With PBEsol, we obtain for Co replacing Ga (site 2 of 2) in defect chalcopyrite Ga2ZnS4 (1/10 substitution) (remark: doubtful) a unit-cell parameter c of 10.37 Å and an average of the 4 shortest interatomic distances from the doping site of 2.208 Å.

Calculations on the (100) surface of tetragonal InScY2N4 (No. 139) (11.9 Å slab) with LDA (remark: doubtful: it includes the strain energy of another functional's geometry) yield a specific surface energy of 1.23 J m⁻².

Experiment gives BiFeO3 (R3c) a volume of 12.48 Å³/atom (diffraction). With SevenNet-0 (machine-learned potential), we obtain for rhombohedral BiFeO3 (R3c) (remark: not the ground state) a cell volume per atom of 12.9 Å3/atom.

Calculations on In replacing Re in orthorhombic ReMoS2Te2 (No. 44) (1/4 substitution) with PET-OMat-S (machine-learned potential) yield a substitutional energy of 2.04 eV.

Calculations on the (010) surface of orthorhombic NbTaHfC3 (No. 44) (9.0 Å slab) with PBEsol yield a vacuum work function of 3.53 eV.

Measurements on BN (P-6m2) find an optical gap of 6.04 eV (deep-UV cryogenic micro-photoluminescence of the exciton). Calculations on BN (P-6m2) with HSE06@PBE yield a theoretical E_gap of 5.63 eV.

With PBEsol, we obtain for the (100) surface of monoclinic MnTaGe4 (No. 12) (16.5 Å slab) a vacuum work function of 4.57 eV.

With HSE06@PBE, we obtain for a neutral vacancy on the O sublattice (site 1 of 4) in orthorhombic Sn2GeSiO8 (No. 35) (24-atom supercell) a theoretical maximum bandgap in the neighbourhood of the Fermi energy of 3.228 eV and a theoretical gap between the highest occupied and lowest unoccupied levels of 3.228 eV.

With r2SCAN, we obtain for the (100) surface of La2Ni2In (P4/mbm) (7.5 Å film) a specific surface energy of 1.11 J m⁻².

As measured, Si0.5Ge0.5 (alloy, amorphous) has an optical gap of 1.43 eV (film, hydrogenated a-Si,Ge:H, about 50 at.% Ge, magnetron sputtered, Tauc plot). Calculations on rhombohedral SiGe (No. 166) (biaxial ε∥ = -1% in (0001) ∥ {111}_cubic) with PBE yield a theoretical maximum bandgap in the neighbourhood of the Fermi energy of 0.300 eV and a theoretical gap between the highest occupied and lowest unoccupied levels of 0.300 eV.

With PBE, we obtain for the (100) surface of Mn2AlAs (P21) (9.4 Å film) a N(E) within ~0.2 eV of EF of 0.710 states/eV per atom, a spin polarization near the Fermi level of 0.16 % and a largest local spin magnetic moment μ_spin of 2.748 μ_B.

Calculations on the (010) surface of orthorhombic PtCoFe2 (No. 71) (4.3 Å slab) with r2SCAN yield a magnetic moment of 2.16 μ_B/atom.

With PBEsol, we obtain for the (11-20) surface of rhombohedral Ti4CN3 (No. 166) (4.5 Å slab) a N(E) within ~0.2 eV of EF of 0.430 states/eV per atom.

In experiments on AlNi (CsCl structure (B2), Pm-3m), the work function is 4.81 eV ((110) face, photoemission low-energy cutoff). Calculations on the (001) surface of cubic AlNi (No. 198) (9.3 Å slab) with PW91 yield a vacuum work function of 4.39 eV.

Calculations on a neutral Se vacancy in a sheet of HfSe2 (under +1% of biaxial strain in its plane, 36-atom cell) with HSE06 (remark: doubtful) yield a total spin magnetic moment of the cell of 0.000 μ_B.

With PBE, we obtain for the (10-10) surface of rhombohedral AuPd (No. 166) (6.5 Å slab) a N(E) within ~0.2 eV of EF of 0.944 states/eV per atom.

Calculations on cubic AlRu2Nb (No. 225) with PW91 yield a N(E) within ~0.2 eV of EF of 0.072 states/eV per atom.

Calculations on a neutral Li vacancy (8-fold site) in Li2AgIn2 (R3m) (35-atom cell) with PBE+D3 yield a N(E) within ~0.4 eV of EF of 0.243 states/eV per atom.

Calculations on a 2D form of monoclinic GeP (No. 12) (N = 3 layers) with PBE+D3(BJ) yield a conduction-band effective mass of 0.37 m₀.

Calculations on the (110) surface of double perovskite TaYBa2O6 (No. 225) (6.0 Å slab) with PBE yield an electron affinity χ of 2.79 eV.

With RPBE+D3, we obtain for monoclinic GeSi2N4 (No. 6) a theoretical maximum bandgap in the neighbourhood of the Fermi energy of 3.777 eV and a theoretical gap between the highest occupied and lowest unoccupied levels of 3.777 eV.

Calculations on the (010) surface of monoclinic As2STe2 (No. 8) (3.9 Å slab) with r2SCAN yield an electron affinity χ of 4.05 eV.

Calculations on the (11-20) surface of trigonal Zn2HgCdS4 (No. 156) (10.0 Å slab) with vdW-DF-cx yield a theoretical min. direct gap of 1.671 eV.

With PBE, we obtain for the (001) surface of monoclinic FeNi (No. 10) (22.6 Å slab) a vacuum work function of 4.85 eV.